Simulation summary

At the r2SCAN+D3(BJ)-ATM+SOC level, Mg6In2N(111) (Fm-3m, cubic) (5.1 Å film) (remark: doubtful) shows a density of states within about 0.2 eV of the Fermi energy of 0.473 states/eV per atom.
At the r2SCAN+D3(BJ) level, HfTaSe (P4/nmm, tetragonal) shows a cell volume per atom of 19.7 Å3/atom.
At the r2SCAN+SOC level, VRh4Pt4(110) (I4/mmm, tetragonal) (17.3 Å film) (remark: doubtful: it includes the strain energy of another functional's geometry) shows a γ_surf of 2.10 J m-2.
According to MS-PBEl, a neutral titanium antisite on the tantalum site in Ti5TaIr2 (P-4m2, tetragonal) (32-atom cell) has a density of states within about 0.4 eV of the Fermi energy of 1.158 states/eV per atom.
According to HSE06, neutral oxygen at an interstitial site in Mg5Zn2In (Fmmm, orthorhombic) (32-atom cell, from the pure elements) (remark: doubtful: it includes the strain energy of another functional's geometry) has a ΔEf of -4.11 eV.
According to r2SCAN+D4, Ag3Cu2(110) (I4/mmm, tetragonal) (4.0 Å film) (remark: doubtful) has a density of states within about 0.2 eV of the Fermi energy of 0.267 states/eV per atom.
At the WC level, ordered Hf1.5Zr0.5BiAs(11-20) (P3m1, trigonal) (7.8 Å film) (remark: doubtful: it includes the strain energy of another functional's geometry) shows a γ_surf of 1.50 J m-2.
At the HSE06 level, thiospinel Sc2MnS4 (remark: not the ground state) shows a calculated largest gap near EF of 1.879 eV, a calculated energy gap between occupied and unoccupied states of 1.879 eV and a maximum local spin moment of 4.460 Bohr magnetons. Measurements on Sc2MnS4 (Fd-3m) find an ordered moment of 5.27 μB (cubic spinel, single crystal, for Mn, 1.38 K, single-crystal neutron diffraction refinement).
At the mBEEF level, a neutral missing hafnium atom (site 2 of 4) in VHf4TaC6 (P1, triclinic) (36-atom cell, from the pure elements) (remark: doubtful: it includes the strain energy of another functional's geometry) shows a ΔEf of 7.36 eV.
According to HSE06, Ba4N2HBr(11-20) (R-3m, rhombohedral) (10.0 Å film) has a calculated band gap Eg of 1.59 eV.
At the r2SCAN+D3(BJ) level, Lu6TeO12 (R-3) shows an electron effective mass of 0.65 m_e.
At the GAM level, Ru2PtCuAl2(110) (P4/mmm, tetragonal) (8.5 Å film) (remark: doubtful: it includes the strain energy of another functional's geometry) shows a γ_surf of 2.10 J m-2.
At the HSE06 level, boron incorporated on the silicon sublattice in zinc orthosilicate-V (Imma, orthorhombic) (1 in 4) (remark: doubtful: it includes the strain energy of another functional's geometry) shows a substitution energy E_sub of 4.76 eV.
According to HSE06, a neutral zirconium antisite on the titanium site in ZrTi2O6 (C2, monoclinic) (36-atom cell, from the pure elements) (remark: doubtful: it includes the strain energy of another functional's geometry) has a ΔEf of -0.34 eV.
At the HSE06 level, a neutral missing nitrogen atom (site 1 of 6) in YSc4InN6 (P3m1, trigonal) (36-atom cell, from the pure elements) (remark: doubtful: it includes the strain energy of another functional's geometry) shows a ΔEf of 3.71 eV.
At the WC level, K2MoCl4Br2 (C2/m) shows a magnetization M of 0.22 μ_B/atom.